| compound | symmetry | system | method | remark | result | observed |
|---|---|---|---|---|---|---|
| Cs₂AgPbCl₆ | I4/m | point defect V_Pb[0], 40-atom cell | DFT (r2SCAN) | doubtful: the average over energy may be far from the value at the Fermi level itself, and can even change the other way | density of states within about 0.4 eV of the Fermi energy 0.176 states/eV per atom | - |
| BaAl₂Te₄ | P4/nbm | - | hybrid DFT (HSE06) | - | lattice parameter a 8.627 Å; c-axis lattice parameter 6.723 Å; mass density 4.657 g/cm^3; average nearest-neighbor distance ⟨dNN⟩ 2.773 Å; shortest nearest-neighbor distance 2.630 Å | a = 8.516, c = 6.713 Å (diffraction) |
| BaIrPdIn2 | P4/nmm | (100) surface, 7.0 Å film | DFT (LDA) | doubtful: it includes the strain energy of another functional's geometry | surface formation energy 1.12 J m-2 | - |
| CaVB₄ | P6/mmm | - | DFT (r2SCAN) | - | density of states within about 0.4 eV of the Fermi energy 0.329 states/eV per atom | - |
| Cs₃As₂Cl₉ | P3̄m1 | point defect Rb_Cs (site 2 of 2), 1 in 6 | hybrid DFT (HSE06) | - | lattice parameter a 7.567 Å; c-axis lattice parameter 9.059 Å; mean dopant–neighbour distance over the 12 closest atoms 3.721 Å; ΔV/V (per-atom volumes) -0.988 % | - |
| Ca₂RuSi₂ | C2/m | - | WC | - | density of states within about 0.4 eV of the Fermi energy 0.525 states/eV per atom | - |
| TiIrCoAl | F4̄3m | point defect Pt_Ir, 1 in 8 | DFT (PBEsol) | - | density of states within about 0.4 eV of the Fermi energy 0.564 states/eV per atom; net spin magnetic moment per cell 8.765 μB; maximum site-projected spin moment 1.000 μB | - |
| ZnSnPBi | Cc | - | DFT (PBEsol) | - | enthalpy of formation -0.01 eV per atom | - |
| Ca6ZnGa | I4/mmm | neutral Ga-on-Zn antisite, 32-atom cell | DFT (r2SCAN) | - | average displacement of first-nearest-neighbor atoms away from the defect site -0.003 Å; largest host-atom relaxation distance 0.006 Å | - |
| L12 Fe3Pt | Pm-3m | Li substituting for Fe, 1 in 24 | DFT (r2SCAN) | - | mean dopant–neighbour distance over the 12 closest atoms 2.634 Å; ΔV/V (per-atom volumes) -0.079 % | - |
| Pd2Al | - | (001) film, about 15 Å thick, with Ag for the outermost Pd | vdW-DF3-opt1 | - | vacuum work function 4.61 eV | - |
| LaY₃Cu₄S₄Te₄ | P1 | - | hybrid DFT (HSE06) | - | GH 29.45 GPa; Young's modulus (Voigt–Reuss–Hill average) 76.94 GPa; mixing enthalpy with respect to P21/c YCuSTe and P21/c LaCuSTe 2.574 meV per atom; νH 0.306; aggregate compressional wave velocity VP 4.162 km s⁻¹; transverse acoustic velocity vT in polycrystalline form 2.200 km s⁻¹ | - |